EuHCl (P4/nmm): calculated and measured properties

Lattice constant a: measured: 4.07 Å (powder, Guinier X-ray diffraction); 4.074 Å (PbFCl type) | calculated: DFT (PBEsol) 3.913 Å
Lattice constant c: measured: 6.896 Å (PbFCl type); 6.929 Å (powder, Guinier X-ray diffraction) | calculated: DFT (PBEsol) 6.792 Å